First-principles data

In the lab, GeO2 (P42/mnm) shows a formation enthalpy of -580.1 kJ/mol (298.15 K). When rutile GeO2 in P42/mnm is calculated with r2SCANh, the ΔEf is -1.83 eV/atom.
Measurements on Sr(OH)2 (Pnma) find a formation enthalpy of -959.4 kJ/mol (298 K). We ran HSE06 on Sr(OH)2 (strontium hydroxide) in Pnma and found that its ΔEf is -1.89 eV/atom.
In the lab, NaBr (Fm-3m) shows a formation enthalpy of -359.8 kJ/mol, or -1.865 eV/atom (B1, 298 K). We ran MACE-MPA-0 (a learned potential that was trained on PBE), at its own relaxed structure and not DFT's on rock-salt sodium bromide and found that its ΔEf is -1.58 eV/atom.
We ran r2SCANh on cesium silver indium chloride double perovskite in Fm-3m and found that its ΔEf is -1.70 eV/atom.
When W5B21 in P63/m is calculated with vdW-DF2, the ΔEf is -0.14 eV/atom.
In the lab, ErPt3 (Pm-3m) shows a formation enthalpy of -370 kJ/mol (give or take 0.019, by direct synthesis calorimetry). When ErPt3 in Pm-3m is calculated with vdW-DF3-opt2, the ΔEf is -1.09 eV/atom.
When SnSr2Se5 in P21212 is calculated with r2SCAN, corrected for spin-orbit coupling, the ΔEf is -1.37 eV/atom.
In the lab, Na2S2 (P63/mmc) shows a formation enthalpy of -398 kJ/mol (powder, 298.15 K, experimental value quoted from the National Bureau of Standards tables). We ran vdW-DF2 on beta-disodium disulfide in P63/mmc and found that its ΔEf is -1.03 eV/atom.